Simulation summary

1. SiOSe (space group Cmc21): HSE06 computed smallest valence-to-conduction band separation at the same k-point 4.75 eV
2. triclinic mercury(I) perrhenate (space group P-1): r2SCAN+rVV10 ΔE vs. competing phases -26 meV per atom
3. cubic MgPd4In3 (space group Im-3m): PBEsol ΔH_f -0.6 eV atom⁻¹
4. HfNI (space group Pmmn): rev-vdW-DF2 computed smallest direct bandgap minus fundamental bandgap of an isolated layer 0.00 eV, isolated-layer ionization energy IE (work function if metallic) 5.92 eV, vacuum level difference across the freestanding monolayer 0.00 eV, computed bulk-to-monolayer band-gap widening 0.10 eV, total magnetic moment per area of an isolated single layer 0 μB per nm²
5. orthorhombic YThP2 (space group Pmmn): r2SCAN computed E_g 0.0 eV
6. tetragonal LiMo2S4 (space group I4_122), wavelength: 633, thickness: 10: r2SCAN, for the best-conducting or the mean polarisation (remark: above a zero of ε1 at 0.17 eV that is too damped to count) first plasmon energy E_p (best-conducting or mean polarisation) 20.96 eV
7. hexagonal ThNi2H2 (space group P6/mmm): r2SCAN magnetic moment per atom 0.0 Bohr magnetons per atom
8. tetragonal AgBSe2 (space group I-42d): r2SCAN, of the electrons alone, at long wavelengths optical birefringence 0.144, optical refractive index 2.850
9. rhombohedral Cd2ZnO3 (space group R3m): r2SCAN magnetic moment per atom 0.0 Bohr magnetons per atom
10. hexagonal KZrS2 (space group P6_3/mmc): PBE maximum local magnetic moment 0.29 Bohr magnetons, net magnetization 0.08 T, unsigned degree of spin polarisation at E_F 48 %, min(E_non-FM) − E_FM 2 meV per magnetic atom
11. cubic strontium hexaboride (space group Pm-3m): r2SCAN cell volume per atom 10 Å3/atom
12. hexagonal CaZn5 (space group P6/mmm): r2SCAN ΔH_f -0.3 eV atom⁻¹ [lab value: formation enthalpy = -138.1 kJ/mol, or -0.2386 eV/atom (ξ)]
13. trigonal Na3BaSrN (space group P3m1): r2SCAN calculated density 2.39 g/cc, ΔE vs. competing phases 7 meV per atom, cohesive energy 2.29 eV atom⁻¹, DOS at the Fermi level 0.43 per eV per atom
14. trigonal LuAgMgS3 (space group P3m1): r2SCAN ΔH_f -1.5 eV atom⁻¹
15. monoclinic antimony oxysulfide (space group P2_1/m): r2SCAN+D4 magnetic moment per atom 0.0 Bohr magnetons per atom
16. monoclinic bismuth tribromide (space group P2_1/c): r2SCAN+rVV10 static ε_r 23
17. trigonal NaSrLaF6 (space group P3): r2SCAN magnetic moment per atom 0.0 Bohr magnetons per atom
18. Ag5PS4Cl2 (space group Amm2): r2SCAN+rVV10 ΔH_f -0.4 eV atom⁻¹
19. tetragonal CaAlH (space group P4/nmm): r2SCAN calculated density 1.92 g/cc, ΔE vs. competing phases 212 meV per atom, cohesive energy 2.98 eV atom⁻¹, DOS at the Fermi level 0.34 per eV per atom
20. CsTaF6 (space group R-3), gap: HSE06, wavelength: 589, thickness: 500: r2SCAN with independent particles and HSE06's gap, at long wavelengths independent-particle refractive index in the long-wavelength limit 1.49, zero-frequency birefringence at the independent-particle level 0.012
21. rhombohedral Li3PdSi (space group R3m): PBEsol resistivity of a square wire of width 8 nm at 300 K 20.2 μΩ·cm
22. TlEr2In3O9 (space group P63cm), temperature: 300: r2SCAN largest principal value of the r2SCAN BTE lattice thermal conductivity tensor at 300 K 3.99 W/(m K), isotopically pure average lattice thermal conductivity at 300 K (r2SCAN, BTE) 3.40 W/(m K), four-phonon (4ph) share of scattering among the phonons responsible for heat transport at 300 K from the Peierls–Boltzmann equation in r2SCAN 10 %, phonon MFP at 50% of cumulative κ_L at 300 K from the Boltzmann transport equation with r2SCAN 40.2 nm
23. fluorite-type PtSn2: r2SCAN cell volume per atom 23 Å3/atom [lab value: volume = 22.19 Å³/atom (diffraction)]
24. rhombohedral InNbO3 (space group R3m): r2SCAN (remark: or more) splitting between the top two valence bands at the VBM 3.00 eV, minimum splitting between the top two valence bands near the VBM 3.00 eV